monoclinic ordered Sn0.5Si0.5O2 [P2_1], -0.8% (100) biaxial strain / DFT-PBE / a-axis length 7.642 angstrom / lattice constant b 7.526 angstrom / lattice parameter c 7.536 angstrom / density 3.230 g/cm3 / mean nearest-neighbour distance 1.743 angstrom / shortest Si–X distance (X in the first shell) 1.626 angstrom
rhombohedral CaCo4O8 [R-3m] / DFT-PBEsol (remark: doubtful) / density of states within about 0.4 eV of the Fermi energy 0.562 states/eV per atom
trigonal LuYO3 [P3m1] / DFT-PBE / electron band mass 0.46 m0
monoclinic Ti2MoRu [P2/m] / DFT-PBE / density of states within about 0.2 eV of the Fermi energy 1.097 states/eV per atom / average Fermi velocity 3.549 10⁵ m/s
monoclinic sodium zinc orthosilicate [Pc], -2.4% (001) biaxial strain / HSE06@PBE / calculated direct gap E_g,dir 5.463 eV
monoclinic silver metavanadate [C2/c] / DFT-PBE / calculated E_g 1.89 eV
orthorhombic potassium trisulfide [Cmc2_1], +1.5% (001) biaxial strain / DFT-PBEsol (remark: without LO-TO splitting) / highest phonon wavenumber at q = 0 (without LO–TO splitting) 448 cm⁻¹
VWS2Se2, two-dimensional structure, same cell size and shape as NbWS2Se2 / DFT-r2SCAN / density of states within about 0.2 eV of the Fermi energy 0.468 states/eV per atom
monoclinic MgZn2O3 [Cc], -3% axial strain in the [001] direction / DFT-PBEsol / calculated E_g 1.51 eV; vs measured: MgZn2O3 (alloy, P63mc): band gap 3.99 eV (film, optical transmission)
tetragonal NiAgCu2 [I-4m2] / PET-MAD-S 1.6 (machine-learned potential) / V/N 12.7 Å^3/atom
cubic Mg2Ni4Ag6B [Fd-3m] / DFT-PBE / formation energy from the elements 0.02 eV per atom
orthorhombic GdPd2Al [Pnma] / PBE+U / formation energy from the elements -0.89 eV per atom